Computed values

HSE03 gives S substituting for O in RuO3 (space group P6322) (1 in 18) a density of states within about 0.4 eV of the Fermi level of 0.376 states/eV per atom.
HSE06 hybrid DFT predicts that BaIn2O4 (space group Fd-3m) has a calculated widest gap near the Fermi level of 3.067 eV and a calculated gap between filled and empty levels of 3.067 eV. Experimentally, BaIn2O4 (monoclinic, P21/c) has a band gap of 2.8 eV (powder, diffuse reflectance).
r2SCAN meta-GGA gives Al2CuMo4Nb (space group Pm, monoclinic) a volume of 15.3 Å³/atom.
HSE06 hybrid DFT gives a (100) slab of InBaP (about 8 Å thick (on the ordered crystal's own axes), with Ca for the outermost Ba) a work function of 3.97 eV.
r2SCAN meta-GGA gives TiLi2N2(11-20) (space group P-3m1, trigonal) (6.1 Å film) a surface energy of 1.51 J/m2.
MS1 gives Pt4Rh5 (space group I4/mmm, tetragonal) a density of states within about 0.2 eV of the Fermi level of 1.542 states/eV per atom.
r2SCAN meta-GGA gives ordered Hf0.75Zr0.25PdCuIn (space group P-43m, cubic) a density of states within about 0.4 eV of the Fermi level of 0.386 states/eV per atom and an energy of mixing from ZrPdCuIn and HfPdCuIn in the F-43m structure of -0.520 meV/atom.
HSE06 hybrid DFT predicts that ZnCd3Mg2Te6 (space group Cm, monoclinic) (remark: doubtful: it includes the strain energy of another functional's geometry) has a formation energy of -0.73 eV/atom.
TPSS gives Co substituting for Rh in V6RhPt (space group Pm-3) (1 in 4) (remark: doubtful: it includes the strain energy of another functional's geometry) a substitution energy of 0.59 eV.
r2SCAN meta-GGA gives GaCd2AgS4 (space group I-42m, tetragonal) an electron effective mass of 0.16 m_e.
PET-OMat-S (machine-learned potential) predicts that BiMg4Rb4As3 (space group I4mm, tetragonal) has a formation energy of -0.58 eV/atom.
r2SCAN0+SOC gives ScO (space group R-3m, rhombohedral) (remark: doubtful) a calculated widest gap near the Fermi level of 0.818 eV and a calculated gap between filled and empty levels of 0.818 eV.
r2SCAN meta-GGA predicts that Heusler GaCo2Fe(110) (4.0 Å film) has a density of states within about 0.2 eV of the Fermi level of 0.666 states/eV per atom, a spin polarisation near the Fermi level of -54.18 % and a largest spin moment on one atom of 3.057 μB.
r2SCAN meta-GGA gives Zn substituting for Ni in NiIrTiSc (space group F-43m, cubic) (1 in 8) a density of states within about 0.4 eV of the Fermi level of 0.827 states/eV per atom.
HSE03 gives a neutral Zr vacancy in Zr2Ti3C5 (space group R-3m) (40-atom cell) a density of states within about 0.4 eV of the Fermi level of 0.231 states/eV per atom.
r2SCAN meta-GGA predicts that thortveitite-type Mn2As2O7 (remark: not the ground state) has a volume of 12.6 Å³/atom. Measurements on it find a volume of 12.57 Å³/atom (295 K, diffraction).
r2SCAN+D3(BJ) predicts that B substituting for Zn (site 2 of 4) in Zn4S3Se (space group Pmc21) (1 in 16) (remark: doubtful: it includes the strain energy of another functional's geometry) has a substitution energy of 3.89 eV.
DFT (PBEsol) predicts that a (110) slab of PdPtFe3Mn (about 8 Å thick (on the ordered crystal's own axes), with Ti for the outermost Mn) (remark: doubtful) has a magnetic moment of 1.09 μB/atom.
DFT (PBEsol) predicts that TiCo4Rh3 (space group Pmm2, orthorhombic) has a volume of 12.2 Å³/atom.
r2SCAN+D4+SOC gives the (110) surface of La3Cu2Zn (space group P4/mmm) (10.3 Å film) a work function of 2.79 eV.
HSEsol gives Bi2MgCaCs2 (space group P-4m2, tetragonal) a calculated band gap of 1.09 eV.
HISS predicts that Mn substituting for Ti in ilmenite TiNiO3 (7.14% Mn) (remark: not the ground state) has a calculated widest gap near the Fermi level of 4.356 eV, a calculated gap between filled and empty levels of 4.356 eV, a net spin moment of the cell of 31 μB and a largest spin moment on one atom of 2.828 μB.
rSCAN gives ordered Zr0.5Ti1.5B (space group Cm, monoclinic) a density of states within about 0.4 eV of the Fermi level of 0.779 states/eV per atom.
PET-OMat-S (machine-learned potential) predicts that Ge substituting for As (site 4 of 4) in GaIn2PAs2 (space group Pm, monoclinic) (1 in 8) has a substitution energy of 1.11 eV.
MVS gives the neutral Mg self-interstitial in Ni2MgAsO6 (space group R3, rhombohedral) (40-atom cell) a density of states within about 0.4 eV of the Fermi level of 0.203 states/eV per atom, a spin polarisation near the Fermi level of 89.33 %, a net spin moment of the cell of 14 μB and a largest spin moment on one atom of 1.545 μB.
DFT (PBEsol) gives a (11-20) slab of PdSe2 (about 8 Å thick) a work function of 4.81 eV.
r2SCAN meta-GGA gives Th2NBiO(100) (space group I-4m2, tetragonal) (4.1 Å film) an ionization potential of 2.52 eV.
DFT (PBEsol) gives a neutral Ni-on-Ti antisite in NiTiMg (space group P4/nmm, tetragonal) (24-atom cell, from the pure elements) a formation energy of 0.68 eV.
r2SCAN+rVV10 gives Ga3Rh4Cr (space group R-3m, rhombohedral) a density of states within about 0.4 eV of the Fermi level of 0.422 states/eV per atom, a spin polarisation near the Fermi level of 57.90 % and a largest spin moment on one atom of 3.151 μB.
HSE06 hybrid DFT gives a (100) slab of NiRu2Mo (about 8 Å thick ({11-20} on the underlying hexagonal axes)) a density of states within about 0.2 eV of the Fermi level of 0.731 states/eV per atom.
r2SCAN meta-GGA gives VMnInF6(11-20) (space group P312, trigonal) (11.0 Å film) a largest spin moment on one atom of 4.411 μB.
DFT (PBEsol) gives a neutral Ta-on-Mo antisite (site 2 of 3) in TaNb2Mo3 (space group Pmma) (24-atom cell, from the pure elements) a formation energy of 0.03 eV.